Computed values

## B2 MgAu (space group Pm-3m)
DFT (PBEsol) results
cell volume per atom: 17.3 A^3/atom
measured: volume 17.48 Å³/atom (diffraction)

## Sn2Ge3Se3Te2 (space group R3m), +2.4% uniaxial strain along [010]
DFT (PBEsol) results
cell volume per atom: 25.6 A^3/atom

## NiO (space group R-3m)
LDA+U results
cell volume per atom: 8.7 A^3/atom
measured: NiO (Fm-3m): volume 9.12 Å³/atom (diffraction)

## Ru2NiGe2Si (space group P3m1), pressurized to 3 GPa
DFT (PBEsol) results
cell volume per atom: 12.8 A^3/atom

## ordered Ta0.4Nb0.6As (space group R-3m)
DFT-LDA results
cell volume per atom: 17.6 A^3/atom

## D022 VPt3 (space group I4/mmm), -1% axial strain in the [110] direction
PET-OMat-S (machine-learned potential) results
cell volume per atom: 14.9 A^3/atom
measured: unstrained VPt3 (I4/mmm): volume 14.36 Å³/atom (diffraction)

## BeS3 (space group P-42_1m)
DFT (PBEsol) results
cell volume per atom: 19.4 A^3/atom

## Bi2Sb4Te9 (space group P-3m1), -3% biaxial strain in the (0001) plane
PBE+D3(BJ) results
cell volume per atom: 31.0 A^3/atom